First-principles data

- orthorhombic Y2WO6 in P2_12_12_1: r2SCAN electron effective mass along [100] 3.0 m_e, electron effective mass along the b axis 3.3 m_e, conduction-band effective mass along c 27 m_e
- BaCdOTe in P63mc: r2SCAN+rVV10 energy separation ΔE to the next valence band 0.00 eV
- Cu2Au3Zn3 in P-62m: r2SCAN volume-normalized absorption cross section of a small nanosphere in water (400–700 nm) 22 μm²/μm³, volume-normalized absorption cross section of a small nanosphere in water (700–1350 nm) 3.2 μm²/μm³
- TbYAg2Se4 in Cmm2: r2SCAN minimum Ag–Se interatomic distance 2.71 Å, minimum Tb–Se interatomic distance 2.86 Å, minimum Y–Se interatomic distance 2.86 Å
- rhombohedral SrMnF6 in R-3: r2SCAN+U spin splitting between the valence band edges 0.32 eV, opposite-spin conduction band edge above the CBM 0.68 eV
- CaScMo2O8 in I-4: r2SCAN+U elastic stiffness C16 19.6 GPa
- TiRh2Al8 in Immm: r2SCAN color coordinate L* 75, a* coordinate in CIELAB color space 4, CIELAB b* (+ yellow, − blue) 0.00, metric chroma C*ab 4
- monoclinic La8Sn3Bi3 in C2: r2SCAN+rVV10 Sn 5p orbital occupancy per atom 3.0, occupied Sn 5p band centre relative to EF -1.62 eV, Bi 6s orbital occupancy per atom 1.6, occupied Bi 6s band centre relative to EF -10.93 eV, Bi 6p orbital occupancy per atom 3.6, occupied Bi 6p band centre relative to EF -2.52 eV
- triclinic C23H34O3 in P1: r2SCAN+rVV10 C 2p orbital occupancy per atom 2.9, carbon 2p band centre (filled states only, valence band top at zero) -4.33 eV, H 1s orbital occupancy per atom 0.7, hydrogen 1s band centre (filled states only, valence band top at zero) -4.82 eV, O 2p orbital occupancy per atom 4.6, oxygen 2p band centre (filled states only, valence band top at zero) -3.56 eV
- tetragonal Ca3Ni2O6 in I4/mmm: r2SCAN+U partial DOS of Ca 3d states at EF per eV and Ca atom 0.015, partial DOS of Ni 3d states at EF per eV and Ni atom 0.26, partial DOS of O 2p states at EF per eV and O atom 0.23
- triclinic BaSbSe2F in P-1: r2SCAN+rVV10 average volume per atom 27.1 Å3/atom; vs measured: volume = 26.88 Å³/atom (293 K, diffraction)
- Ba2Ni2In3 in C2/m: r2SCAN color coordinate L* 77, a* coordinate in CIELAB color space 0.00, CIELAB b* (+ yellow, − blue) 5, metric chroma C*ab 5
- hexagonal GdHPo in P-6m2: r2SCAN shifted to the HSE06 gap theoretical absorption onset energy minus bandgap 0.06 eV, optical absorption edge at 10 μm⁻¹ (direct transitions only) 2.49 eV, linear absorption coefficient (direct transitions, 589 nm) 0.00 per μm, ideal PCE at 0.5 μm absorber thickness (direct transitions only) 18.1 %
- cubic Al8SbAs7 in F-43m: GW (G0W0 from r2SCAN) quasiparticle weight at the valence band maximum 0.78, quasiparticle renormalization factor Z at the CBM 0.80, theoretical band gap with SOC 1.87 eV
- orthorhombic GeS2 in Fdd2: HSE06 theoretical Eg^dir 3.60 eV, theoretical band gap with SOC 3.53 eV; vs measured: GeS2 (amorphous): optical gap = 3.07 eV
- orthorhombic MgV2O5 in Cmcm: HSE06 theoretical Eg^dir 3.87 eV
- rhombohedral Ba2Nb3WO12 in R-3m: r2SCAN+U electron effective mass mn* (density of states) 1.3 m_e, effective density of states in the conduction band at 300 K 3.5e+19 cm⁻³, energy separation to the next conduction band of the same spin 0.00 eV, hole effective mass mp* 16 m_e, effective hole mass for density of states calculations 16 m_e, valence band effective density of states Nv at 300 K 1.5e+21 cm⁻³
- Sr3Ni4Al2 in C2/m: r2SCAN elastic stiffness C46 6.2 GPa
- cubic CaCu4Ag in F-43m: r2SCAN mean Ca Bader volume 12.1 Å³, mean Cu Bader volume 14.4 Å³, mean Ag Bader volume 19.9 Å³
- monoclinic V3CSe3 in P2_1/m: r2SCAN average volume per atom 16.6 Å3/atom
- MgAl3Ge3 in R-3: r2SCAN wavelength at the reflectance minimum 720 nm, reflectance at the dip 33 %
- cubic V3GaN in Pm-3m: r2SCAN plasma frequency ωp 2.30 eV, root-mean-square Fermi velocity 1.84 ×10⁵ m/s, λ × ρ0 18.8 ×10⁻¹⁶ Ω m²
- orthorhombic La4AgGeN in Cmcm: r2SCAN maximum ρλ over the transport axes 378 ×10⁻¹⁶ Ω m²
- tetragonal LaIn2Pb in P4/mmm: r2SCAN La 5d orbital occupancy per atom 2.4, occupied La 5d band centre relative to EF -2.23 eV, La 4f orbital occupancy per atom 0.2, occupied La 4f band centre relative to EF -1.15 eV, In 5s orbital occupancy per atom 1.2, occupied In 5s band centre relative to EF -5.09 eV